Simulation summary

Task: estimate the r2SCAN result for Fe2Co2Al (space group R-3m).
Answer: bulk modulus 183 GPa

Q: What does r2SCAN give for TiNi2Rh (space group #123)?
A: The bulk modulus is 220 GPa.

Task: estimate the r2SCAN+rVV10 result for ZnAlSbTe (space group #31).
Answer: bulk modulus 54 GPa

Task: estimate the r2SCAN result for Ba2PaBi3 (space group C2/m).
Answer: bulk modulus 38 GPa

Task: estimate the r2SCAN result for Li2MgSnSe4 (space group #82).
Answer: bulk modulus 33 GPa

Task: estimate the r2SCAN result for B20 MnSi (space group #198).
Answer: bulk modulus 189 GPa
As measured, it has a bulk modulus of 167 GPa (X-ray diffraction in a diamond anvil cell).

Q: What does r2SCAN give for ThMoC2 (space group Pnma)?
A: The bulk modulus is 221 GPa.

Task: estimate the r2SCAN+rVV10 result for AgZn2GaSe4 (space group #121).
Answer: bulk modulus 65 GPa

Q: What does r2SCAN give for CoNiSi4 (space group #166)?
A: The bulk modulus is 188 GPa.

Q: What does r2SCAN give for ErMn2Ge2 (space group #139)?
A: The bulk modulus is 87 GPa.

Q: What does r2SCAN+rVV10 give for Sr2IrO5 (space group #33)?
A: The bulk modulus is 104 GPa.

Q: What does r2SCAN+rVV10 give for BaBe2N2 (space group #140)?
A: The bulk modulus is 108 GPa.